Crystal & Space group & Case & Functional & Remark & Result & measured \\
\hline
LaRh2Ge2 & I4/mmm & - & DFT-r2SCAN & - & volume per atom 18.7 Å3/atom & - \\
tetragonal dimolybdenum nitride (Mo$_2$N) & P4$_2$/mnm & - & WC & - & mean density of states in a window of roughly ±0.2 eV centred on E$_F$ 0.739 states/eV per atom & - \\
hexagonal tantalum mononitride (TaN) & P-62m & at 6 GPa & DFT-PBEsol & - & ρ$_{ph}$(300 K) in the ab plane 9.992 μΩ cm; phonon contribution to the c-axis resistivity at 300 K 10.25 μΩ cm; dimensionless electron–phonon coupling λ$_{el}$-ph 0.110; mean free path of electrons at 300 K 35.49 nm & TaN (ε, P-62m) at ambient pressure: resistivity = 128 μΩ cm \\
beta-cristobalite silicon dioxide & I-42d & at 2 GPa & DFT-PBEsol & - & lowest zone-center optical phonon frequency (negative if imaginary) 162.2 cm⁻¹; mean κ$_{lat}$ (T = 300 K) 16.56 W/m·K; lattice contribution to the thermal conductivity normal to the c axis at 300 K 17.52 W/m·K; lattice thermal conductivity parallel to c (300 K) 14.66 W/m·K; average κ$_L$ at 300 K (isotopically pure) 16.60 W/m·K & SiO2 (amorphous, fused silica (transparent)) at ambient pressure: thermal conductivity = 1.38 W/(m K); SiO2 (phase not stated) at ambient pressure: thermal conductivity = 10.4 W/(m K) (single crystal, along c, 300 K); SiO2 (quartz, P3121) at ambient pressure: thermal conductivity = 5.96 W/(m K) (in the basal plane, 323 K) \\
O3-sodium cobalt oxide & - & +1% (0001) biaxial strain & PET-OMAD-S (machine-learned potential) & - & E$_{strained}$ − E$_{unstrained}$ 2.069 meV/atom; half-trace of the in-plane stress tensor (compression negative) 3.710 GPa & - \\
tetragonal Al$_4$Sr & I4/mmm & with the lattice vectors of SrGa$_4$ & DFT-PBEsol & without LO-TO splitting & ω$_{max}$(Γ) 423 cm⁻¹ & - \\
cubic Al$_3$As$_4$Sb & P-43m & - & DFT-PBEsol & - & theoretical density 4.155 g/cm3; mean nearest-neighbor separation 2.508 angstrom; a 5.856 angstrom; average distance from the Sb site to its 4 nearest neighbors 2.743 angstrom & - \\
cubic magnesium stannide & - & +2% biaxial strain parallel to (001), zero out-of-plane strain & DFT-PBEsol & - & mean density of states in a window of roughly ±0.2 eV centred on E$_F$ 0.095 states/eV per atom; E$_{strained}$ − E$_{unstrained}$ 6.260 meV/atom; half-trace of the in-plane stress tensor (compression negative) 1.859 GPa & - \\
cubic potassium silicofluoride & Fm-3m & - & DFT-PBEsol & - & lowest zone-center optical phonon frequency (negative if imaginary) 49.85 cm⁻¹ & - \\
indium(III) phosphide (InP) & - & +1.5% biaxial strain parallel to (111), zero out-of-plane strain & GW (G₀W₀@PBEsol) & - & calculated direct band gap 0.906 eV & unstrained InP (sphalerite, F-43m): band gap = 1.35 eV (at Γ) \\
tetragonal BGaP$_2$ & P-4m2 & at 3 GPa & PBEsol0 & - & calculated energy gap 1.59 eV & - \\
ScAlN2 & R-3m & - & DFT-PBEsol & - & lowest zone-center optical phonon frequency (negative if imaginary) 217.2 cm⁻¹; mean κ$_{lat}$ (T = 300 K) 26.32 W/m·K; lattice contribution to the thermal conductivity normal to the c axis at 300 K 26.48 W/m·K; average κ$_L$ at 300 K (isotopically pure) 26.33 W/m·K & - \\
tetragonal AlBN$_2$ & P-4m2 & +3% shear deformation between [001] and [100] & DFT-PBEsol & - & Voigt-Reuss-Hill Poisson ratio ν$_{VRH}$ 0.224; longitudinal acoustic velocity (polycrystalline average) 12.25 km/s; shear sound speed (polycrystalline) 7.308 km/s; Θ$_D$ (elastic) 1203 K & - \\
hexagonal N$_3$Ta$_2$W & P-6m2 & - & PET-MAD-S 1.6 (machine-learned potential) & - & K$_0$ 280 GPa & - \\
tetragonal Al$_2$AsInP$_2$ & I-4m2 & - & DFT-PBEsol & - & volume per atom 22.8 Å3/atom & - \\
HgMgSe2 & R3m & - & DFT (LDA) & - & volume per atom 26.9 Å3/atom & - \\
hexagonal La2O2S & P-3m1 & - & DFT-r2SCAN & - & CBM effective mass 0.97 m_0 & - \\
hexagonal close-packed sodium & - & - & DFT-PBEsol & - & ρ(300 K) 3.5 μΩ cm & Na (bcc, Im-3m): resistivity = 4.2 μΩ cm (273 K) \\
zinc-blende cadmium(II) sulfide & - & - & DFT-PBE & - & volume per atom 26.1 Å3/atom & volume = 24.81 Å³/atom (diffraction) \\
tetragonal potassium tetrabromoplatinate (K$_2$PtBr$_4$) & P4/mmm & - & DFT-PBEsol & - & volume per atom 33.1 Å3/atom & - \\
trigonal AlRuTi$_2$ & P3m1 & - & PET-MAD-S 1.6 (machine-learned potential) & - & ΔH$_f$ -0.24 eV atom⁻¹ & - \\
hexagonal titanium diboride & - & -2.4% axial strain in the [1-100] direction & DFT-PBE & - & mean density of states in a window of roughly ±0.2 eV centred on E$_F$ 0.122 states/eV per atom & - \\
tetragonal PbTiO3 & P4mm & +2% biaxial strain in the (001) plane & DFT-PBEsol & doubtful & c lattice constant 4.054 angstrom; theoretical density 8.001 g/cm3; (001) out-of-plane strain -4.768 % & unstrained PbTiO3 (P4mm): density = 7.9 g/cm³ (single crystal); unstrained PbTiO3 (tetragonal, P4mm): a = 3.904, c = 4.151 Å \\
trigonal CNNbZr & P3m1 & with the lattice vectors of VNbCN & DFT (LDA) & - & calculated energy gap 0.00 eV & - \\